According to DFT-PBE, a thin (0001)-oriented layer of AgCu$_{3}$O$_{2}$ (about 12 Å thick (on the ordered crystal's own axes), with S for the outermost O) has an ionization potential of 5.24 eV.
At the DFT-PBEsol level, ordered Ga$_{0.8}$Al$_{0.2}$P (11$\bar{2}$0) [R3m] (7.7 Å film) shows an ionization potential of 5.45 eV.
At the HSE06@PBE level, a 2D slab of Bi$_{3}$SbTe$_{6}$ [Cm] (1 layer) shows an ionization potential of 5.46 eV.
According to DFT-r2SCAN, the (100) surface of BAl2P2As [Imm2] (5.5 Å film) has an ionization potential of 5.58 eV.
At the r2SCAN+D3(BJ) level, a 2D slab of ordered In$_{0.25}$Ga$_{0.75}$Se [Cm] (2 layers) (remark: doubtful) shows an ionization potential of 5.65 eV.
According to DFT-PBEsol, the (001) facet of rutile (titania) (7.4 Å film) has an ionization potential of 5.72 eV. Experimentally, the (001) surface of TiO2 (P42/mnm) has an ionisation energy of 7.57 eV (single crystal, (001) face, UPS work function plus XPS valence-band edge).
At the DFT-r2SCAN level, a 2D slab of α-germanium monoselenide [Pnma] (2 layers) shows an ionization potential of 4.69 eV. Experiment gives GeSe (orthorhombic (GeS-type, Pnma)) an ionisation energy of 5.47 eV (photoemission).
At the DFT-r2SCAN level, the (110) surface of β-cristobalite SiO2 [I-42d] (5.3 Å film) shows an ionization potential of 7.77 eV. Measurements on SiO2 (amorphous) find an ionisation energy of 9.4 eV.
At the DFT-r2SCAN level, K$_{4}$HfCS$_{6}$ (010) [Imm2] (5.7 Å film) shows an ionization potential of 4.17 eV.
According to PW91, the (001) surface of anatase HfO2 [I41/amd] (7.9 Å film) has an ionization potential of 5.96 eV.
At the WC level, a (110) film of Y2Si2O7 (about 11 Å thick, with Se for the outermost O) shows an ionization potential of 6.46 eV.
At the DFT (LDA) level, a 2D slab of ordered BiSbSe$_{0.5}$Te$_{2.5}$ [C2/m] (2 layers) shows an ionization potential of 5.24 eV.